First-principles data

TiW [P21/m] by EAM (force field) (remark: without LO-TO splitting) => ω_max(Γ) 308 cm⁻¹
AgO [P42/mmc], -0.8% biaxial strain in the (001) plane by PBE (remark: without LO-TO splitting) => ω_max(Γ) 449 cm⁻¹
In2NP [P3m1], +3% shear strain between [1-100] and [0001] by PET-MAD-S 1.6 (machine-learned potential) (remark: without LO-TO splitting) => ω_max(Γ) 502 cm⁻¹
wurtzite BP by LDA (remark: without LO-TO splitting) => ω_max(Γ) 814 cm⁻¹ [experimental value: BP (zinc blende, F-43m): highest zone-centre phonon = 794 cm⁻¹ (300 K, Raman scattering)]